Calculations on a Pb-on-Zn substitution (site 3 of 3) in Zn2SiO4-V (1 in 8) with HSE06 yield a calculated width of the largest electronic gap close to EF of 3.153 eV and a calculated ε(lowest unoccupied) − ε(highest occupied) of 3.153 eV. Experimentally, undoped Zn2SiO4 (willemite, R-3) has a band gap of 5.4 eV. Calculations on a Ta-on-Ge substitution in kesterite-type Cu2ZnGeS4 (1 in 4) with PBEsol (remark: doubtful: the moment doesn't fit the electron count, so bands are partly filled on this k-mesh) yield a calculated width of the largest electronic gap close to EF of 0.688 eV and a calculated ε(lowest unoccupied) − ε(highest occupied) of 0.000 eV. Experimentally, undoped Cu2ZnGeS4 (I-4) has a band gap of 2.25 eV (single crystal, spectroscopic ellipsometry at room temperature). Calculations on SrPO3F (space group P21/c) with LDA yield a calculated width of the largest electronic gap close to EF of 5.344 eV and a calculated ε(lowest unoccupied) − ε(highest occupied) of 5.344 eV. Calculations on indium gallium aluminum nitride (In2Ga3AlN6) (space group R3) with HSE06 yield a calculated width of the largest electronic gap close to EF of 2.497 eV and a calculated ε(lowest unoccupied) − ε(highest occupied) of 2.497 eV. With r2SCAN+rVV10, we obtain for HfZr2Pt4Sb4 (space group Fmm2) a calculated width of the largest electronic gap close to EF of 1.079 eV and a calculated ε(lowest unoccupied) − ε(highest occupied) of 1.079 eV. With r2SCAN+SOC, we obtain for a neutral Zr monovacancy (site 2 of 2) in zirconium palladium antimonide (Zr3Pd4Sb4) (space group I-42m) (33-atom cell) a calculated width of the largest electronic gap close to EF of 0.334 eV and a calculated ε(lowest unoccupied) − ε(highest occupied) of 0.000 eV. With rev-vdW-DF2, we obtain for a S-on-O substitution (site 2 of 2) in a sheet of ScOI (1 in 8) a calculated width of the largest electronic gap close to EF of 1.935 eV and a calculated ε(lowest unoccupied) − ε(highest occupied) of 1.935 eV. With PBEsol, we obtain for a Sn-on-Al substitution (site 1 of 4) in Al7P6As (space group Imm2) (1 in 14) a calculated width of the largest electronic gap close to EF of 1.323 eV and a calculated ε(lowest unoccupied) − ε(highest occupied) of 0.000 eV. With sX-LDA, we obtain for CoAg3C6N6 (space group P-31m) a calculated width of the largest electronic gap close to EF of 5.396 eV and a calculated ε(lowest unoccupied) − ε(highest occupied) of 5.396 eV. With HSE06, we obtain for a neutral Au monovacancy in magnesium gold oxide (MgAu2O4) (space group C2/c) (28-atom cell) a calculated width of the largest electronic gap close to EF of 0.766 eV, a calculated ε(lowest unoccupied) − ε(highest occupied) of 0.766 eV, a net μ_spin per cell of 3 μB and a maximum local spin moment of 0.804 μB. With B3PW91, we obtain for a Ge-on-Al substitution in titanite-type CaAlTaO5 (1 in 4) (remark: doubtful: the moment doesn't fit the electron count, so bands are partly filled on this k-mesh) a calculated width of the largest electronic gap close to EF of 5.132 eV, a calculated ε(lowest unoccupied) − ε(highest occupied) of 0.000 eV, a net μ_spin per cell of 0.500 μB and a maximum local spin moment of 0.103 μB. With optPBE-vdW, we obtain for a Sb-on-Se substitution in Pb2Cd2S3Se (space group R-3m) (1 in 4) a calculated width of the largest electronic gap close to EF of 0.354 eV and a calculated ε(lowest unoccupied) − ε(highest occupied) of 0.000 eV. Calculations on Fr4OCl2 (space group I4/mmm) with HSE12s yield a calculated width of the largest electronic gap close to EF of 1.358 eV and a calculated ε(lowest unoccupied) − ε(highest occupied) of 1.358 eV. With HSE06, we obtain for a neutral H interstitial in ordered Cd0.375Zn0.625Se (space group Pmm2) (32-atom cell) (remark: doubtful) a calculated width of the largest electronic gap close to EF of 0.374 eV, a net μ_spin per cell of 0.500 μB and a maximum local spin moment of 0.263 μB. Calculations on an Ag-on-Zn substitution in gadolinium zinc oxide (Gd2ZnO4) (space group C2/m) (1 in 4) with HISS yield a calculated width of the largest electronic gap close to EF of 2.611 eV, a calculated ε(lowest unoccupied) − ε(highest occupied) of 2.371 eV, a net μ_spin per cell of 57 μB and a maximum local spin moment of 6.929 μB. With r2SCANh, we obtain for LaLuAl2O6 (space group Imm2) a calculated width of the largest electronic gap close to EF of 5.833 eV and a calculated ε(lowest unoccupied) − ε(highest occupied) of 5.833 eV.